Formula & Symmetry & Case & Method & Result & observed \\
\hline
BaAl2Si2 & Pnma & -0.75% biaxial strain in the (001) plane & DFT (PBE) & lattice constant a 10.02 Å; lattice constant b 4.230 Å; lattice constant c 10.95 Å; density 3.541 g/cm³; mean distance to the nearest neighbour 2.679 Å; shortest distance from Si to its first shell of neighbours 2.508 Å & BaAl2Si2 (Pnma): a = 10.081, b = 4.227, c = 10.874 Å (90 K, diffraction, on the paper's own axes) \\
WTaS4 & #187 & under biaxial strain of -1% in the (0001) plane & PBE+D3(BJ) & lattice constant a 3.194 Å; lattice constant c 12.06 Å; density 7.684 g/cm³; mean distance to the nearest neighbour 2.429 Å; shortest distance from S to its first shell of neighbours 2.414 Å; longest distance from S to its first shell of neighbours 2.443 Å & - \\
ordered Cd0.5Hg0.5Se0.5Te0.5 & #156 & - & DFT (PBEsol) & lattice constant a 4.467 Å; lattice constant c 7.305 Å; density 6.836 g/cm³; mean distance to the nearest neighbour 2.689 Å & - \\
TiSSe & - & 2D slab, uniaxial strain of -2.4% in the sheet plane, transverse to the shortest primitive vector & DFT (PBEsol) & lattice constant a 3.420 Å; lattice constant b 5.774 Å; mean distance to the nearest neighbour 2.427 Å; height between the outermost atoms 3.183 Å; shortest distance from Ti to its first shell of neighbours 2.382 Å; longest distance from Ti to its first shell of neighbours 2.551 Å & - \\
NiScLaO4 & #107 & - & DFT (PBEsol) & lattice constant a 3.681 Å; lattice constant c 12.01 Å; density 6.260 g/cm³; mean distance to the nearest neighbour 1.975 Å; shortest distance from Sc to its first shell of neighbours 2.030 Å; longest distance from Sc to its first shell of neighbours 2.030 Å & - \\
V3Nb2HfN6 & #156 & - & DFT (PBE) & lattice constant a 2.919 Å; lattice constant c 16.04 Å; density 8.432 g/cm³; mean distance to the nearest neighbour 2.136 Å; shortest distance from Hf to its first shell of neighbours 2.220 Å; longest distance from Hf to its first shell of neighbours 2.235 Å & - \\
La5N4P & C2/m & - & DFT (PBEsol) & lattice constant a 12.51 Å; lattice constant b 3.774 Å; lattice constant c 9.614 Å; density 6.521 g/cm³; mean distance to the nearest neighbour 2.572 Å; β of the conventional cell 118.7 ° & - \\
Al4Ga3PAs6 & #8 & under biaxial strain of +2% in the (100) plane & DFT (PBE) & lattice constant a 13.26 Å; lattice constant b 4.116 Å; lattice constant c 12.34 Å; density 3.955 g/cm³; mean distance to the nearest neighbour 2.467 Å; shortest distance from As to its first shell of neighbours 2.476 Å & - \\
ordered Ga0.5Al1.5O3 & #148 & -1% uniaxial deformation along [11-20] & DFT (PBE) & lattice constant a 4.873 Å; lattice constant c 26.57 Å; density 4.529 g/cm³; mean distance to the nearest neighbour 1.877 Å; shortest distance from Al to its first shell of neighbours 1.865 Å; longest distance from Al to its first shell of neighbours 2.038 Å & - \\
hcp Zn & P63/mmc & - & DFT (PBEsol) & lattice constant a 2.636 Å; lattice constant c 4.671 Å; density 7.723 g/cm³; mean distance to the nearest neighbour 2.636 Å & a = 2.665, c = 4.947 Å (293 K), density = 7.14 g/cm³ (hexagonal close-packed) \\
α-cadmium diphosphide & - & - & DFT (PBEsol) & lattice constant a 9.867 Å; lattice constant b 5.389 Å; lattice constant c 5.157 Å; density 4.224 g/cm³; mean distance to the nearest neighbour 2.291 Å & a = 9.9, b = 5.408, c = 5.171 Å (diffraction, on the paper's own axes), density = 4.19 g/cm³ (α, single crystal, directly measured density) \\
CuYLaS4 & #107 & - & DFT (PBEsol) & lattice constant a 4.249 Å; lattice constant c 15.32 Å; density 5.039 g/cm³; mean distance to the nearest neighbour 2.485 Å; shortest distance from Cu to its first shell of neighbours 2.247 Å; longest distance from Cu to its first shell of neighbours 2.293 Å & - \\
GeSiO4 & C2 & at 12 GPa & DFT (PBE) & lattice constant a 4.339 Å; lattice constant b 8.641 Å; lattice constant c 7.798 Å; density 3.742 g/cm³; mean distance to the nearest neighbour 1.642 Å & - \\
Cd2HgSSe2 & I-4m2 & - & DFT (PBE) & lattice constant a 4.337 Å; lattice constant c 18.34 Å; density 5.925 g/cm³; mean distance to the nearest neighbour 2.636 Å & - \\
Zn5MgS6 & #8 & +1% uniaxial deformation along [001] & DFT (PBE) & lattice constant a 14.32 Å; lattice constant b 3.867 Å; lattice constant c 9.337 Å; density 3.626 g/cm³; mean distance to the nearest neighbour 2.367 Å; shortest distance from S to its first shell of neighbours 2.352 Å & - \\
NbBiC2 & #186 & under 1 GPa pressure & PBE+D3(BJ) & lattice constant a 3.446 Å; lattice constant c 14.00 Å; density 7.518 g/cm³; mean distance to the nearest neighbour 2.113 Å; shortest distance from C to its first shell of neighbours 2.050 Å; longest distance from C to its first shell of neighbours 2.297 Å & - \\
perovskite cadmium metastannate & - & - & DFT (r2SCAN) & lattice constant a 5.615 Å; lattice constant b 7.922 Å; lattice constant c 5.491 Å; density 7.591 g/cm³; mean distance to the nearest neighbour 2.106 Å; shortest distance from Cd to its first shell of neighbours 2.261 Å & a = 7.8 Å (perovskite, monoclinic pseudocubic cell, 8 formula units, on the paper's own axes), density = 7.615 g/cm³ (perovskite type, X-ray cell volume) \\
K2Na6Mn5O10 & Cm & - & PBE+U & lattice constant a 9.651 Å; lattice constant b 14.05 Å; lattice constant c 5.871 Å; β of the conventional cell 114.3 ° & - \\
Mo2Ti5C3N4 & #44 & under biaxial strain of +1.5% in the (100) plane & DFT (PBEsol) & lattice constant a 2.980 Å; lattice constant b 4.315 Å; lattice constant c 21.48 Å; density 6.294 g/cm³; mean distance to the nearest neighbour 2.114 Å; shortest distance from C to its first shell of neighbours 2.090 Å & - \\
α-NaFeO2-type lithium nickel dioxide & - & under biaxial strain of +1.5% in the (0001) plane & DFT (PBE) & lattice constant a 2.940 Å; lattice constant c 14.06 Å; density 4.621 g/cm³; mean distance to the nearest neighbour 2.025 Å; shortest distance from O to its first shell of neighbours 1.984 Å; longest distance from O to its first shell of neighbours 2.148 Å & unstrained LiNiO2 (layered, R-3m): density = 4.7 g/cm³; unstrained LiNiO2 (α-NaFeO2 type, R-3m): a = 2.878, c = 14.19 Å \\
ordered Sn0.5Ge0.5O2 & #164 & under biaxial strain of +1% in the (0001) plane & rVV10 & lattice constant a 3.145 Å; density 5.553 g/cm³; mean distance to the nearest neighbour 2.069 Å; shortest distance from Sn to its first shell of neighbours 2.106 Å; longest distance from Sn to its first shell of neighbours 2.106 Å; strain normal to the (0001) plane -0.832 % & - \\
Co3Cu3Sn2 & Pmm2 & - & DFT (PBEsol) & lattice constant a 4.244 Å; lattice constant b 5.335 Å; lattice constant c 4.559 Å; density 9.732 g/cm³; mean distance to the nearest neighbour 2.550 Å; shortest distance from Co to its first shell of neighbours 2.532 Å & - \\
Sn3Ge3N8 & R3 & - & DFT (PBE) & lattice constant a 10.18 Å; lattice constant c 6.312 Å; density 6.028 g/cm³; mean distance to the nearest neighbour 1.910 Å; shortest distance from N to its first shell of neighbours 1.847 Å; longest distance from N to its first shell of neighbours 2.068 Å & - \\
MnP-type PdSi & Pnma & - & DFT (PBE) & lattice constant a 5.616 Å; lattice constant b 3.473 Å; lattice constant c 6.173 Å; density 7.420 g/cm³; mean distance to the nearest neighbour 2.456 Å; shortest distance from Pd to its first shell of neighbours 2.456 Å & a = 5.617, b = 3.391, c = 6.153 Å (diffraction, on the paper's own axes), density = 7.69 g/cm³ \\